First-principles data

hafnium titanium arsenide (HfTi2As) (P42/n, tetragonal); DFT (PBEsol); formation energy: -0.66 eV/atom
lithium nickel tin oxide (Li5Ni3Sn2O10) (P1, triclinic); r²SCAN+U; formation energy: -1.81 eV/atom
hafnium zirconium carbide (Hf2ZrC3) (P-3m1, trigonal); r2SCAN meta-GGA; formation energy: -1.06 eV/atom
L21 Ni2ZrGa; r2SCAN meta-GGA; formation energy: -0.54 eV/atom
Zn4O3S (I-42m, tetragonal); r²SCAN+rVV10; formation energy: -1.43 eV/atom
La2Zn17 intermetallic (R-3m, rhombohedral); r2SCAN meta-GGA; formation energy: -0.30 eV/atom; vs lab value: formation enthalpy -473.2 kJ/mol (powder, 298 K, solution calorimetry in liquid tin)
hafnium zirconium carbide (Hf2ZrC2) (C2/m, monoclinic); r2SCAN meta-GGA; formation energy: -0.92 eV/atom
BaSn2 intermetallic (P-3m1, trigonal); rev-vdW-DF2; formation energy: -0.66 eV/atom
barium manganese oxide (BaMn3O6) (C2/m, monoclinic); r2SCAN meta-GGA; formation energy: -2.30 eV/atom
calcium nickel silicide (CaNi2Si3) (C2/m, monoclinic); r2SCAN meta-GGA; formation energy: -0.53 eV/atom
indium aluminum arsenide (InAl2As3) (Cc, monoclinic); r2SCAN meta-GGA; formation energy: -0.54 eV/atom
Zn2TeS (Pna21, orthorhombic); r²SCAN+rVV10; formation energy: -0.72 eV/atom
Ag8Cu8Zn7HfSn8Se32 (P1, triclinic); r²SCAN+rVV10; formation energy: -0.43 eV/atom
calcium yttrium telluride (CaY2Te3) (P-3m1, trigonal); r²SCAN+rVV10; formation energy: -1.67 eV/atom
Ni2Mn3O8 (R-3m); r²SCAN+U; formation energy: -1.65 eV/atom
potassium palladium phosphide (K2Pd3P2) (P21/c, monoclinic); r2SCAN meta-GGA; formation energy: -0.53 eV/atom
Nd3Ir (Pnma); r²SCAN+rVV10; formation energy: -0.48 eV/atom
vanadium tungsten sulfide (VW7S16) (P-6m2, hexagonal); HSE06+D3; formation energy: -0.91 eV/atom
Sc2ZrN2 (Immm); r2SCAN meta-GGA; formation energy: -1.68 eV/atom
scandium(III) selenide (Fddd, orthorhombic); r²SCANh; formation energy: -2.03 eV/atom
lead zinc sulfide (PbZn26S27) (F-43m, cubic); r²SCANh; formation energy: -0.98 eV/atom
Hg7Zn24GeSe32 (Cm, monoclinic); HSE06 hybrid DFT; formation energy: -0.71 eV/atom
Sr2PdSn6 intermetallic (Cmce, orthorhombic); r2SCAN meta-GGA; formation energy: -0.52 eV/atom
strontium gallium tantalum oxide (SrGaTaO5) (C2/c, monoclinic); HSE06 hybrid DFT; formation energy: -2.80 eV/atom
arsenic telluride (C2/m, monoclinic); HSE06+D3; formation energy: -0.01 eV/atom; vs lab value: formation enthalpy -38 kJ/mol
CsCl-type cadmium oxide; r2SCAN meta-GGA; formation energy: -0.83 eV/atom; vs lab value: CdO (Fm-3m): formation enthalpy -62.35 kcal/mol, or -1.352 eV/atom (298 K)
HgGaSbTe (Pmm2, orthorhombic); r²SCAN+rVV10; formation energy: -0.14 eV/atom
Ba4SbCl5 (Immm, orthorhombic); r2SCAN meta-GGA; formation energy: -2.50 eV/atom
palladium telluride (Pd3Te2) (Ibam, orthorhombic); r2SCAN meta-GGA; formation energy: -0.34 eV/atom
Al2Si2O7 (C2/c); r²SCAN0; formation energy: -3.22 eV/atom; vs lab value: Al2Si2O7 (metakaolinite): formation enthalpy -3341 kJ/mol, or -3.1481 eV/atom (298 K)
Fe2B2O5 (P-1); r²SCAN+U; formation energy: -2.16 eV/atom
lanthanum zinc aluminum sulfide (La3ZnAlS7) (P63, hexagonal); r2SCAN meta-GGA; formation energy: -2.02 eV/atom